Calculated properties

formula & space group & case & functional & remark & result & experimental value \\
\hline
tetragonal intermetallic RuCuAl₄ & P4/mmm, tetragonal & neutral Cu vacancy, 24-atom simulation cell, with respect to the elemental phases & PET-MAD-S 1.6 (machine-learned potential) & - & formation enthalpy 1.4 eV & - \\
trigonal Ga₃AlAs₃Sb & P3m1, trigonal & Ga-site Si (site 3 of 3), 1 of 12 replaced & GGA-PBE & - & lattice parameter along the a axis 4.158 Å; c 13.55 Å; mean dopant–neighbour distance over the 4 closest atoms 2.463 Å; per-atom volume change ΔV/V_0 -0.097 % & - \\
β-Ge3N4 & P63/m & (0001) surface, 7.7 Å film & HSE06@PBE & - & EA 4.7 eV & - \\
orthorhombic HfTiVN₃ (hafnium titanium vanadium nitride) & Imm2, orthorhombic & (010) surface plane, t_film = 6.5 Å & GGA-PBE & - & average DOS within approximately ±0.2 eV of the Fermi level 0.537 states/eV per atom & - \\
tetragonal GaAlSb₂ (gallium aluminum antimonide) & P4̄m2, tetragonal & neutral Al-on-Ga antisite, periodic cell with 32 atoms & GGA-PBEsol & - & avg. 1NN radial relaxation around the defect (+ outward, − inward) 0.015 Å; maximum change in position of a host atom 0.016 Å & - \\
hexagonal SrCuSb (strontium copper antimonide) & P6₃/mmc, hexagonal & - & r²SCAN & - & lattice parameter along the a axis 4.509 Å; c 8.895 Å & a = 4.527, c = 8.749 Å (295 K, powder XRD) \\
rutile MoO₂(001) surface & - & t_film = 5.4 Å & GGA-PBEsol & - & average DOS within approximately ±0.2 eV of the Fermi level 0.276 states/eV per atom & - \\
orthorhombic intermetallic Ti₂HgSn(110) surface & Pmmm, orthorhombic & t_film = 7.3 Å & r²SCAN & - & average DOS within approximately ±0.2 eV of the Fermi level 1.107 states/eV per atom & - \\
monoclinic Si₂GeO₆ & C2, monoclinic & - & MACE-MPA-0+D3(BJ) (machine-learned potential) & - & mean atomic volume 13 A^3/atom & - \\
trigonal Ge₃SSeTe(112̄0) surface & P3m1, trigonal & t_film = 7.9 Å & PET-OMAD-S (machine-learned potential) & - & surface energy per unit area 0.3 J/m² & - \\
La4Bi3 & I-43d & Y substituting for La, 1 in 16 & GGA-PBE & - & average DOS within approximately ±0.4 eV of the Fermi level 1.022 states/eV per atom & - \\
monoclinic HfZrO₄ (hafnium zirconium oxide) & C2/m, monoclinic & two-dimensional (2D) nanosheet, N = 2 layers & HSE06@PBE & - & valence band maximum below the vacuum level 9.0 eV & - \\
C15 ScNi₂ & - & Ni-site Al, 1 of 16 replaced & r²SCAN & - & average DOS within approximately ±0.4 eV of the Fermi level 0.716 states/eV per atom & - \\
trigonal InAlNSb(112̄0) surface & P3m1, trigonal & t_film = 3.9 Å & GGA-PBE & - & EA 3.5 eV & - \\
Ge3Si3N8 & R3 & neutral N vacancy (next to 2 Ge and 1 Si), 28-atom cell & GGA-PBE & - & avg. 1NN radial relaxation around the defect (+ outward, − inward) -0.092 Å; maximum change in position of a host atom 0.278 Å & - \\
θ-Al₂O₃(100) surface & - & t_film = 17.4 Å & GGA-PBE & - & surface energy per unit area 0.6 J/m² & Al2O3 (phase not stated): mean surface energy = 0.905 J/m² (polycrystal) \\
trigonal Cs₂MgTiBr₆ (cesium magnesium titanium bromide) & P3̄m1, trigonal & - & GGA-PBE & - & formation enthalpy -1.6 eV atom⁻¹ & - \\
rhombohedral GeSe & - & two-dimensional (2D) nanosheet, N = 2 layers & rev-vdW-DF2 & doubtful & EA 3.7 eV & GeSe (Pnma): electron affinity = 4.27 eV (ionisation energy less the band gap) \\
cubic MnS₂ (manganese sulfide) & Pa3̄, cubic & neutral S vacancy, periodic cell with 24 atoms & SCAN & - & average DOS within approximately ±0.4 eV of the Fermi level 0.402 states/eV per atom; spin polarisation near the Fermi level -59.08 %; cell spin magnetic moment 14.08 μ_B; maximum local spin moment 2.819 μ_B & - \\
4H-BaMnO₃ & P6₃/mmc, hexagonal & neutral Ba vacancy (site 1 of 2), periodic cell with 40 atoms & GGA-PBEsol & not the ground state & calculated occupied-unoccupied gap 0.000 eV & - \\
β-HgS & F-43m & - & GGA-PBEsol & doubtful & longitudinal acoustic velocity (polycrystalline average) 3.223 km/s; transverse wave speed c_T in a polycrystalline solid 1.350 km/s; θ_D from elastic constants 154.3 K & HgS (cinnabar, P3121): longitudinal speed of sound = 2.4 km/s, transverse speed of sound = 1.27 km/s; HgS (phase not stated): Debye temperature = 152 K (calorimetric, extrapolated to 0 K) \\
NaYAsBr & R3m & (11-20) surface, 12.4 Å film & r2SCAN+rVV10 & doubtful: it includes the strain energy of another functional's geometry & surface energy per unit area 0.9 J/m² & - \\
monoclinic VCo₄Ni₃Si₄ (vanadium cobalt nickel silicide) & Pm, monoclinic & Ni-site Al (site 2 of 3), 1 of 6 replaced & GGA-PBEsol & - & average DOS within approximately ±0.4 eV of the Fermi level 0.751 states/eV per atom & - \\
InAlS3 & R3c & - & LDA & - & calculated band gap 1.2 eV & - \\
monoclinic YInGaAlN₄ & Cm, monoclinic & - & PET-OMAD-S (machine-learned potential) & - & Hill-averaged shear modulus G_H 45.81 GPa; polycrystalline Young's modulus (Hill) 123.9 GPa; maximum zone-centre phonon frequency ω_max of the modelled cell 715.2 cm^-1; enthalpy of mixing ΔH_mix from the Cm end members In₂GaAlN₄ and Y₂GaAlN₄ 7.469 meV/atom; Poisson's ratio (Voigt–Reuss–Hill average) 0.353; longitudinal acoustic velocity (polycrystalline average) 6.109 km/s & - \\
tetragonal ScVSi₂S₂ & P4mm, tetragonal & vanadium-site Cr, 1 of 4 replaced & GGA-PBEsol & doubtful: it includes the strain energy of another functional's geometry & ΔE_sub 1.2 eV & - \\
HfTe2 & P-3m1 & Ti substituting for Hf, 1 in 9 & GGA-PBE & doubtful: it includes the strain energy of another functional's geometry & ΔE_sub 0.4 eV & - \\
TiTaSi4 & P21/m & (010) surface, 5.3 Å film & RPBE & - & average DOS within approximately ±0.2 eV of the Fermi level 0.474 states/eV per atom & - \\
tetragonal K₂PdF₄ (potassium palladium fluoride) & I4/mmm, tetragonal & (001) surface plane, t_film = 19.2 Å & PET-MAD-S 1.6 (machine-learned potential) & - & surface energy per unit area 0.2 J/m² & - \\
rhombohedral Al₅P₄As & R3m, rhombohedral & - & revPBE+D3 & doubtful: it includes the strain energy of another functional's geometry & formation enthalpy -0.6 eV atom⁻¹ & - \\
orthorhombic ZrTi₃S₆O₂ & Amm2, orthorhombic & - & GGA-PBEsol & - & mean atomic volume 17 A^3/atom & - \\
t-HfO₂(100) surface & - & t_film = 3.6 Å & revPBE & - & EA 1.8 eV & HfO2 (phase not stated): electron affinity = 2.5 eV \\